| compound | symmetry | experimental value | theory | volume [Å³/atom] |
|---|---|---|---|---|
| PtHg | P4/mmm | volume 16.88 Å³/atom (diffraction) | RPBE | 18.6 |
| BaFeSi4O10 | P4/ncc, tetragonal | volume 14.19 Å³/atom (diffraction) | rVV10 | 14.6 |
| α-Sn | Fd-3m | volume 34.19 Å³/atom (diffraction) | vdW-DF3-opt2 | 35.9 |
| Nb3Au | Pm-3n, cubic | volume 17.73 Å³/atom (diffraction) | optB86b-vdW | 17.6 |